Q: What does a Pourbaix diagram (r2SCAN, with tabulated energies of ions and oxides) give for cubic zinc cobaltite [Fd-3m] (pH: 14, window: concentration)?
A: The largest thermodynamic driving force for aqueous decomposition at pH 14 over the 0.6 to 1.5 V potential window is 0.00 eV per atom, the highest atomic fraction in aqueous or gaseous species (excluding O and H atoms) at pH 14 over the potential range 0.6 to 1.5 V is 0.0 %, the PBR based on oxygen-containing solid products at the largest decomposition driving force (pH 14, 0.6 to 1.5 V) is 0.0 and the log10 of its highest solubility in mol/kg at pH 14 from 0.6 to 1.5 V is -6.